GGA-PBE predicts that HfSiN (Cmmm) has a ΔEf of -0.30 eV atom⁻¹.

In experiments on HgIn2Te4 (I-4), the volume is 33.81 Å³/atom (diffraction). MACE-MPA-0+D3(BJ) (machine-learned potential) predicts that defect chalcopyrite HgIn2Te4 has an average volume per atom of 34.8 A^3/atom.

GGA-PBEsol predicts that WRuAgAl (F-43m, cubic) (lattice parameters set to TaRuAgAl values) has an average Fermi velocity of 2.867 10⁵ m/s.

Measurements on Fe3Al (Fm-3m) at ambient pressure find a saturation moment per atom of 1.3 μB. DFT-LDA predicts that D03 triiron aluminide (pressure: 10 GPa) has a net spin moment of 1.42 μB/atom.

When unstrained InSe (layered bulk crystal, polytype not specified, R3m) is measured, the band gap is 1.35 eV (optical transmission). SCAN predicts that indium monoselenide (R3m, rhombohedral) (+1.5% equibiaxial strain in (0001), other strain components zero) has a theoretical bandgap energy of 0.37 eV.

MACE-MPA-0 (machine-learned potential) gives ordered ZnS0.2Te0.8 (R3m, rhombohedral) a lowest zone-center optical phonon frequency (negative if imaginary) of 29.81 cm⁻¹.

r²SCAN gives BaAl2ZrO6 (I-42m, tetragonal) a ΔEf of -3.23 eV atom⁻¹.

SevenNet-l3i5 (machine-learned potential) predicts that Ti2Nb3CrN6 (P3m1, trigonal) has a ΔEf of -1.09 eV atom⁻¹.

Experimentally, BaTe (Fm-3m) has a volume of 42.62 Å³/atom (diffraction). PET-OMat-S (machine-learned potential) gives rock salt barium telluride an average volume per atom of 44.6 A^3/atom.

GW (G₀W₀@LDA) gives magnesium zirconate (P4mm, tetragonal) (lattice parameters set to MgTiO3 values) a theoretical Eg (direct) of 4.030 eV.

GGA-PBEsol gives CuCd4As3 (P-6m2, hexagonal) an a-axis lattice constant of 4.718 Å, a unit-cell edge length c of 8.906 Å, a density ρ of 7.137 g/cm³, an average nearest-neighbour interatomic distance of 2.732 Å, a smallest first-neighbour distance of cadmium of 2.724 Å and a distance from Cd to its farthest first-shell neighbor of 3.208 Å.

Experimentally, Al2Ti (Cmmm) has a volume of 16.09 Å³/atom (diffraction). GGA-PBEsol gives Al2Ti (Immm, orthorhombic) an average volume per atom of 16.1 A^3/atom.

GGA-PBE gives CdAs (Pbca, orthorhombic) (remark: doubtful: the gap is so narrow that the bands may be crossed or inverted) a theoretical Eg (direct) of 0.388 eV.

GGA-PBEsol gives NaSnP (P63mc, hexagonal) an incompressibility of 33 GPa.

GGA-PBE gives thallium lead iodide (Pm-3m, cubic) a lowest zone-center optical phonon frequency (negative if imaginary) of -37.75 cm⁻¹ and a double refraction (ne − no) of 0.000.

PBEsol+D3(BJ) predicts that ordered Hf0.5Ti0.5Ge (P21/m, monoclinic) has a ΔEf of -0.77 eV atom⁻¹.

PBE+D3(BJ) gives MgSn3Cd2O6 (P4mm, tetragonal) a CBM effective mass of 1.22 m₀.

PBE0 gives In6As5Sb (P3m1) a theoretical bandgap energy of 0.56 eV.

MS2 predicts that fcc platinum has a DOS within ~0.2 eV of EF of 1.715 states/eV per atom and an average Fermi velocity of 4.426 10⁵ m/s.

PW91+SOC predicts that FeRu (P4/mmm, tetragonal) (under uniaxial strain of -1% in the [100] direction) (remark: doubtful) has a DOS within ~0.2 eV of EF of 1.343 states/eV per atom and an average Fermi velocity of 4.419 10⁵ m/s.

SevenNet-0 (machine-learned potential) predicts that Pb3SnRu2O9 (P4/mmm, tetragonal) (ε_biax = +1.5% in the (110) plane) has an E(ε) − E(0) of 3.908 meV per atom and a mean in-plane stress σ∥ (positive = tensile) of 3.137 GPa.

optB88-vdW predicts that MgY4ScFe2 (R-3m, rhombohedral) has a net spin moment of 0.31 μB/atom.

r²SCAN gives ScGe2SbS5 (P3m1) (remark: doubtful: it includes the strain energy of another functional's geometry) a ΔEf of -0.71 eV atom⁻¹.

GGA-PBE predicts that CsHgBr3 (Amm2, orthorhombic) (pressure: 0.5 GPa) has an enthalpy relative to the Pm-3m phase of -1.75 meV per atom.

r²SCAN gives Mo2Al2CN3 (P3m1, trigonal) a DOS within ~0.2 eV of EF of 0.313 states/eV per atom.

r²SCAN predicts that NaSc2NbO6 (P4mm, tetragonal) has a theoretical bandgap energy of 2.30 eV.

As measured, TaN (P6/mmm) has a volume of 11.31 Å³/atom (diffraction). GGA-PBE gives rock salt tantalum nitride an average volume per atom of 10.8 A^3/atom.

GLLB-SC gives aluminum niobate (P-4m2, tetragonal) (pressure: 20 GPa) (remark: doubtful) a CBM effective mass of 1.05 m₀.

SevenNet-l3i5 (machine-learned potential) gives ordered MnS0.5Se0.5 (C222, orthorhombic) (+3.38% [001]/[100] shear strain) (remark: doubtful) an E(ε) − E(0) of 1.175 meV per atom and a shear stress σs of 0.469 GPa.

r²SCAN gives NaCl-type hafnium carbide an average volume per atom of 12.4 A^3/atom.

rev-vdW-DF2 gives lithium indium oxide (P4/mmm, tetragonal) (pressure: 15 GPa) (remark: without LO-TO splitting) an ω_max(Γ) of 748 cm⁻¹.

DFT-LDA predicts that Pb5Zn3S7Se (P3m1, trigonal) has a theoretical bandgap energy of 0.61 eV.